First-principles data

Calculations on AlBP2 [Pm, #6] (under uniaxial strain of +0.5% in the [001] direction) with CHGNet 0.3.0 (machine-learned potential) yield an energy relative to the unstrained cell of 0.200 meV/atom and a uniaxial stress, positive in tension of 0.361 GPa.

With PET-OMat-S (machine-learned potential), we obtain for YScAlN3 [Imm2] a volume of 11.8 Å³ per atom.

With DFT-PBEsol, we obtain for a two-dimensional crystal of GeSb2S4 a mean distance to the nearest neighbour of 2.631 Å, a height between the outermost atoms of 9.805 Å, a lattice constant a of 3.799 Å and a mean distance from the S site to its first shell of neighbours of 2.745 Å.

Calculations on cubic CsPbBr3 [Pm-3m, #221] with SCAN yield a volume of 41.4 Å³ per atom. In experiments on it, the volume is 40.45 Å³/atom (diffraction).